Simulation summary

formula	space group	system	experimental value	functional	remark	result
ordered In$_{0.5}$Ga$_{0.5}$Sb	P3m1, No. 156	-	-	PET-OMAD-S (machine-learned potential)	-	lowest zone-center optical phonon frequency (negative if imaginary) 34.00 cm^-1
ordered GaTe$_{0.5}$Se$_{0.5}$	R3m, No. 160	(0001)-plane biaxial strain: -2.25%, cell clamped out of plane	-	r²SCAN+D3(BJ)	-	strain energy E$_{s}$ 10.51 meV atom⁻¹; average of the two in-plane principal stresses (tension taken as positive) -2.824 GPa
cubic vanadium(IV) carbide	-	(001)-plane biaxial strain: +1.6%	unstrained VC (Fm-3m): density = 5.77 g/cm³ (specific gravity)	DFT-PBEsol	-	crystal density 5.790 g/cc; average nearest-neighbor distance ⟨d$_{NN}$⟩ 2.052 Å; minimum distance from C to its nearest neighbors 2.052 Å; distance from C to its farthest first-shell neighbor 2.098 Å; lattice strain perpendicular to the (001) planes -0.614 %
Sc7AlN8	R-3m	-	-	PET-OMat-S (machine-learned potential)	-	elastic tensor component C$_{44}$ 135.8 GPa
ordered LiCl$_{0.5}$I$_{0.5}$	R$\bar{3}$m, No. 166	-	-	RPBE	-	E$_{form}$ -1.43 eV/atom
AlNaCs$_{2}$F$_{6}$	Fm$\bar{3}$m, No. 225	-	-	DFT (r2SCAN)	doubtful	hole effective mass m$_{h}$* harmonically averaged over directions 4.896 mₑ
TiMo3N4	P-6m2	-	-	PET-OMat-S (machine-learned potential)	-	average volume per atom 10.0 A^3/atom
AlBiO$_{3}$	R3m, No. 160	(0001)-plane biaxial strain: -2.4%	-	revPBE	-	strain energy E$_{s}$ 14.80 meV atom⁻¹; average of the two in-plane principal stresses (tension taken as positive) -8.644 GPa
niobium indium carbide MAX phase	P6$_{3}$/mmc, No. 194	(11$\bar{2}$0)-plane biaxial strain: +1.5%	-	DFT-PBEsol	-	average volume per atom 15.7 A^3/atom
M-type lutetium orthotantalate	-	-	-	DFT-PBEsol	-	relative energy E$_{rel}$ (reference: P2/c structure) 4.51 meV atom⁻¹
titanium(IV) oxide	P3$_{2}$21, No. 154	-	TiO2 (P42/mnm): volume = 10.41 Å³/atom (diffraction)	DFT-PBEsol	-	average volume per atom 19.7 A^3/atom
SiO2	I4/mmm	-	SiO2 (P42/mnm): optical gap = 8.75 eV (single crystal, 290 K, optical absorption threshold)	DFT-PBE	-	calculated smallest valence-to-conduction band gap at the same k-point 6.575 eV
Hf2Fe4SnC	P4/mmm	on the lattice of Ti2Fe4SnC	-	DFT-PBE	doubtful: the average over energy may be far from the value at the Fermi level itself, and can even change the other way	DOS within ~0.2 eV of E$_{F}$ 0.195 states/eV per atom
LiAsF6	R-3	-	-	DFT-PBEsol	doubtful: two programs disagree under PBEsol	average volume per atom 12.2 A^3/atom
MnFePtNi5	Pmm2	on the lattice of MnFeCoNi5	-	DFT-PBEsol	-	total magnetic moment per atom 1.17 μB per atom
PbSnSe$_{2}$	R$\bar{3}$m, No. 166	(10$\bar{1}$0)-plane biaxial strain: -2.4%	-	HSEsol	-	calculated electronic band gap 0.00 eV